With r2SCAN+U, we obtain for Fe2V4O13 in C2 an atomic volume of 22.9 Å³ per atom. In experiments on Fe2V4O13 (P21/c), the volume is 14.63 Å³/atom (153 K, diffraction).
Calculations on ZnHgF4 in Cmmm with r2SCAN meta-GGA yield an atomic volume of 14.0 Å³ per atom.
With r2SCAN+rVV10, we obtain for Li2CaC3 in I4/mmm an atomic volume of 11.3 Å³ per atom.
With r2SCAN meta-GGA, we obtain for VMnAs in P4/nmm an atomic volume of 14.9 Å³ per atom. In experiments on it, the volume is 14.97 Å³/atom (diffraction).
Calculations on FeCaO2Cl in P21/m with r2SCAN+U yield an atomic volume of 14.9 Å³ per atom. Experiment gives FeCaO2Cl (C2/m) a volume of 16.21 Å³/atom (diffraction).
Calculations on Cu4KBr5 in I-4 with HSE06 hybrid DFT yield an atomic volume of 26.9 Å³ per atom.
Calculations on Ru2YB2C in I4/mmm (non-spin-polarized) with r2SCAN meta-GGA yield an atomic volume of 12.3 Å³ per atom.
Calculations on Co2YEuO6 in Pmc21 with r2SCAN meta-GGA yield an atomic volume of 10.4 Å³ per atom.